PBEsol gives hexagonal TaMoRu3Ag3 [#187] (remark: without LO-TO splitting) a top zone-centre optical mode of 245 cm-1. MACE-MPA-0 (machine-learned potential) predicts that orthorhombic NbAu5 [#65] (-0.8% axial strain in the [001] direction) (remark: doubtful: it relaxed to a cell whose proportions differ from the given one's by over 8%; without LO-TO splitting) has a top zone-centre optical mode of 146 cm-1. PBEsol predicts that orthorhombic ZnGeN2 [Pna21] (remark: without LO-TO splitting) has a top zone-centre optical mode of 761 cm-1. When it is measured, the highest zone-centre phonon is 785.9 cm⁻¹ (single crystal, polarized micro-Raman). PET-MAD-S 1.6 (machine-learned potential) gives CsRbCaI4 [I4mm] (remark: without LO-TO splitting) a top zone-centre optical mode of 193 cm-1. PET-MAD-S 1.6 (machine-learned potential) predicts that In2GaAlSb3As [P1] (-2% biaxial strain in the (001) plane) (remark: without LO-TO splitting) has a top zone-centre optical mode of 335 cm-1. r²SCAN+D3(BJ) gives tetragonal Cs2SeI4 [#139] ((001) biaxial strain, ε = +1.2%) (remark: without LO-TO splitting) a top zone-centre optical mode of 137 cm-1. PET-OMat-S (machine-learned potential) predicts that ZrTaFeAl3 [R3m] (remark: without LO-TO splitting) has a top zone-centre optical mode of 490 cm-1. r²SCAN predicts that Ca2Al2Se5 [Ima2] (remark: without LO-TO splitting) has a top zone-centre optical mode of 368 cm-1.